Computed values

Task: estimate the Boltzmann equation in PET-MAD, on a structure that the potential relaxed and DFT didn't result for calcite-type scandium borate (temperature: 300).
Answer: mean lattice thermal conductivity at 300 K by the Boltzmann equation in a learned potential 16.27 W/(m K), lattice thermal conductivity in its best direction at 300 K by the Boltzmann equation in a learned potential 16.80 W/(m K), lattice thermal conductivity in its worst direction at 300 K by the Boltzmann equation in a learned potential 16.01 W/(m K), ratio of the best direction's lattice thermal conductivity to the worst's at 300 K by the Boltzmann equation in a learned potential 1.05, mean lattice thermal conductivity with one isotope of each element at 300 K by the Boltzmann equation in a learned potential 16.43 W/(m K) and mean width of the phonons, as a share of their frequency, at 300 K by the Boltzmann equation in a learned potential 1.2 %
Experiment gives it a thermal conductivity of 23 W/(m K) (along c, 300 K, absolute steady-state longitudinal heat flow).

Q: What does Boltzmann equation in PET-MAD (on a structure that the potential relaxed and DFT didn't) give for ordered K0.25Na0.75S (P-6m2) (temperature: 300)?
A: The mean lattice thermal conductivity at 300 K by the Boltzmann equation in a learned potential is 1.30 W/(m K), the lattice thermal conductivity in its best direction at 300 K by the Boltzmann equation in a learned potential is 1.50 W/(m K), the lattice thermal conductivity in its worst direction at 300 K by the Boltzmann equation in a learned potential is 0.90 W/(m K), the ratio of the best direction's lattice thermal conductivity to the worst's at 300 K by the Boltzmann equation in a learned potential is 1.62, the mean lattice thermal conductivity with one isotope of each element at 300 K by the Boltzmann equation in a learned potential is 1.30 W/(m K) and the mean width of the phonons, as a share of their frequency, at 300 K by the Boltzmann equation in a learned potential is 5.4 %.

Task: estimate the Boltzmann equation in PET-MAD, on a structure that the potential relaxed and DFT didn't result for K3Sr2As3 (I-42m) (temperature: 300).
Answer: mean lattice thermal conductivity at 300 K by the Boltzmann equation in a learned potential 0.69 W/(m K), lattice thermal conductivity in its best direction at 300 K by the Boltzmann equation in a learned potential 0.81 W/(m K), lattice thermal conductivity in its worst direction at 300 K by the Boltzmann equation in a learned potential 0.45 W/(m K), ratio of the best direction's lattice thermal conductivity to the worst's at 300 K by the Boltzmann equation in a learned potential 1.82, mean lattice thermal conductivity with one isotope of each element at 300 K by the Boltzmann equation in a learned potential 0.69 W/(m K) and mean width of the phonons, as a share of their frequency, at 300 K by the Boltzmann equation in a learned potential 3.5 %

Q: What does Boltzmann equation in PET-MAD, on a structure that the potential relaxed and DFT didn't give for NbS2Cl2 (C2/m) (temperature: 300)?
A: The mean lattice thermal conductivity at 300 K by the Boltzmann equation in a learned potential is 5.44 W/(m K), the lattice thermal conductivity in its best direction at 300 K by the Boltzmann equation in a learned potential is 10.19 W/(m K), the lattice thermal conductivity in its worst direction at 300 K by the Boltzmann equation in a learned potential is 0.25 W/(m K), the ratio of the best direction's lattice thermal conductivity to the worst's at 300 K by the Boltzmann equation in a learned potential is 40.94, the mean lattice thermal conductivity with one isotope of each element at 300 K by the Boltzmann equation in a learned potential is 5.48 W/(m K) and the mean width of the phonons, as a share of their frequency, at 300 K by the Boltzmann equation in a learned potential is 1.4 %.

Task: estimate the Boltzmann equation in PET-OMat, on a structure that the potential relaxed and DFT didn't result for CeThN2Te (P4/nmm) (temperature: 300).
Answer: mean lattice thermal conductivity at 300 K by the Boltzmann equation in a learned potential 8.09 W/(m K), lattice thermal conductivity in its best direction at 300 K by the Boltzmann equation in a learned potential 11.41 W/(m K), lattice thermal conductivity in its worst direction at 300 K by the Boltzmann equation in a learned potential 1.45 W/(m K), ratio of the best direction's lattice thermal conductivity to the worst's at 300 K by the Boltzmann equation in a learned potential 7.89, mean lattice thermal conductivity with one isotope of each element at 300 K by the Boltzmann equation in a learned potential 8.24 W/(m K) and mean width of the phonons, as a share of their frequency, at 300 K by the Boltzmann equation in a learned potential 1.3 %

Q: What does Boltzmann equation in PET-MAD, on a structure that the potential relaxed and DFT didn't give for Na2Th3As2O4 (I4/mmm) (temperature: 300)?
A: The mean lattice thermal conductivity at 300 K by the Boltzmann equation in a learned potential is 6.41 W/(m K), the lattice thermal conductivity in its best direction at 300 K by the Boltzmann equation in a learned potential is 8.11 W/(m K), the lattice thermal conductivity in its worst direction at 300 K by the Boltzmann equation in a learned potential is 2.99 W/(m K), the ratio of the best direction's lattice thermal conductivity to the worst's at 300 K by the Boltzmann equation in a learned potential is 2.71, the mean lattice thermal conductivity with one isotope of each element at 300 K by the Boltzmann equation in a learned potential is 6.41 W/(m K) and the mean width of the phonons, as a share of their frequency, at 300 K by the Boltzmann equation in a learned potential is 1.6 %.

Q: What does Boltzmann equation in PET-OMat (on a structure that the potential relaxed and DFT didn't) give for Ba2PbZrO6 (R-3) (temperature: 300)?
A: The mean lattice thermal conductivity at 300 K by the Boltzmann equation in a learned potential is 1.90 W/(m K), the lattice thermal conductivity in its best direction at 300 K by the Boltzmann equation in a learned potential is 2.00 W/(m K), the lattice thermal conductivity in its worst direction at 300 K by the Boltzmann equation in a learned potential is 1.80 W/(m K), the ratio of the best direction's lattice thermal conductivity to the worst's at 300 K by the Boltzmann equation in a learned potential is 1.11, the mean lattice thermal conductivity with one isotope of each element at 300 K by the Boltzmann equation in a learned potential is 1.90 W/(m K) and the mean width of the phonons, as a share of their frequency, at 300 K by the Boltzmann equation in a learned potential is 5.4 %.

Q: What does Boltzmann equation in PET-MAD, on a structure that the potential relaxed and DFT didn't give for NaAlGeO4 (Pnma) (temperature: 300)?
A: The mean lattice thermal conductivity at 300 K by the Boltzmann equation in a learned potential is 4.45 W/(m K), the lattice thermal conductivity in its best direction at 300 K by the Boltzmann equation in a learned potential is 6.02 W/(m K), the lattice thermal conductivity in its worst direction at 300 K by the Boltzmann equation in a learned potential is 1.82 W/(m K), the ratio of the best direction's lattice thermal conductivity to the worst's at 300 K by the Boltzmann equation in a learned potential is 3.30, the mean lattice thermal conductivity with one isotope of each element at 300 K by the Boltzmann equation in a learned potential is 4.49 W/(m K) and the mean width of the phonons, as a share of their frequency, at 300 K by the Boltzmann equation in a learned potential is 2.3 %.